- orthorhombic KPrF4 (Pnma): DFT-HSE06 (remark: 4f levels left out) computed least direct gap 9.58 eV
- tetragonal AgHg2AlSe4 (I-42m): DFT-HSE06 computed least direct gap 0.95 eV, computed band gap with spin-orbit coupling 0.86 eV
- orthorhombic perovskite bismuth indate (Pna2_1): DFT-HSE06 computed least direct gap 4.26 eV
- cubic Sr6MnO8 (Fm-3m): DFT-HSE06 computed least direct gap 3.39 eV
- rhombohedral ordered Mg0.5Zn0.5Se0.5S0.5 (R3m): DFT-HSE06 computed least direct gap 3.04 eV
- hexagonal K3Na2AuP2 (P6_3/mmc): DFT-HSE06 computed least direct gap 1.27 eV, computed band gap with spin-orbit coupling 1.21 eV
- triclinic Ni4ScSb3O12 (P1): r2SCAN+U+rVV10 computed least direct gap 2.48 eV
- Pr2PtO4 (Cmce): DFT-HSE06 (remark: 4f levels left out) computed least direct gap 2.05 eV, computed band gap with spin-orbit coupling 1.89 eV
- β-lithium metatitanate: DFT-HSE06 computed least direct gap 4.95 eV
- MgZn3Se4 (I-42m): DFT-HSE06 computed least direct gap 2.68 eV, computed band gap with spin-orbit coupling 2.54 eV
- tetragonal NaGaTe2 (I-42d): DFT-HSE06 computed least direct gap 2.29 eV, computed band gap with spin-orbit coupling 2.09 eV
- monoclinic BiCuO2 (P2_1/m): rev-vdW-DF2 computed least direct gap 1.22 eV
- GeSiO4 (P3121): r2SCANh computed least direct gap 6.41 eV, density 3.50 g/cm³, energy above competing phases 39 meV/atom
- rhombohedral Cd2In2S5 (R3m): DFT-HSE06 computed least direct gap 1.27 eV
- orthorhombic BaZnGeSe4 (Ama2): DFT-HSE06 computed least direct gap 2.63 eV, computed band gap with spin-orbit coupling 2.29 eV; vs observed: band gap 2.46 eV (powder)
- corundum-type indium(III) sulfide: DFT-HSE06 computed least direct gap 1.62 eV; vs observed: In2S3 (β, I41/amd): smallest direct gap 2.03 eV (300 K, optical)
- orthorhombic Dy2HfO5 (Cmcm): DFT-HSE06 (remark: 4f levels left out) computed least direct gap 5.82 eV, computed band gap with spin-orbit coupling 5.66 eV
- monoclinic Bi2O2(SO4) (C2/c): DFT-HSE06 computed least direct gap 4.48 eV, computed band gap with spin-orbit coupling 3.56 eV, density 7.59 g/cm³, energy above competing phases -21 meV/atom
- Bi2Ge3O9 (P63/m): HSEsol computed least direct gap 4.56 eV, density 6.29 g/cm³, energy above competing phases 28 meV/atom
- ullmannite-type BiIrSe: DFT-HSE06 computed least direct gap 1.65 eV, computed band gap with spin-orbit coupling 1.06 eV, density 12.73 g/cm³, energy above competing phases -94 meV/atom; vs observed: density 12.82 g/cm³ (pyrite type, 298 K, ordered, X-ray density)
- trigonal Sr2CaF6 (P-3m1): DFT-HSE06 computed least direct gap 9.18 eV
- triclinic BiRuO5 (P1): DFT-HSE06 computed least direct gap 1.26 eV
- Bi3InO6 (R-3): DFT-HSE06 computed least direct gap 3.36 eV
- trigonal BiSiTe3 (P-31m): HSE06+D3 computed least direct gap 1.06 eV, computed band gap with spin-orbit coupling 0.07 eV, density 6.64 g/cm³, energy above competing phases -37 meV/atom; vs observed: BiSiTe3 (R-3): band gap 0.25 eV (infrared absorption edge)
- Tl2(SeO3)3 (P21/c): DFT-HSE06 computed least direct gap 3.67 eV
- o-zirconium(IV) nitride: DFT-HSE06 computed least direct gap 1.99 eV, computed band gap with spin-orbit coupling 1.99 eV; vs observed: band gap 1.8 eV (optical absorption); Zr3N4 (cubic Th3P4 type, I-43d): band gap 1.6 eV (direct; spectroscopy combined with theory, soft X-ray spectroscopy)
- brannerite-type CdV2O6 (C2/m): DFT-HSE06 computed least direct gap 3.68 eV, computed band gap with spin-orbit coupling 3.61 eV
- orthorhombic Ag2NiF4 (Pbam): DFT-HSE06 computed least direct gap 2.86 eV, computed band gap with spin-orbit coupling 2.66 eV
- tetragonal ZnGa2GeN4 (I-42m): DFT-HSE06 computed least direct gap 3.00 eV, density 6.10 g/cm³, energy above competing phases 9 meV/atom; vs observed: ZnGa2GeN4 (alloy, P63mc): band gap 3.02 eV
- BaPbTi2O6 (Amm2): DFT-HSE06 computed least direct gap 3.46 eV, computed band gap with spin-orbit coupling 3.44 eV, density 6.66 g/cm³, energy above competing phases 16 meV/atom
- hexagonal Al5C3N (P6_3mc): DFT-HSE06 computed least direct gap 2.45 eV, density 3.03 g/cm³, energy above competing phases 54 meV/atom; vs observed: density 3.039 g/cm³ (X-ray density, X-ray diffraction)
- orthorhombic Ag5SiO4 (Pnnm): r2SCANh computed least direct gap 1.71 eV, computed band gap with spin-orbit coupling 1.56 eV, density 7.42 g/cm³, energy above competing phases 3 meV/atom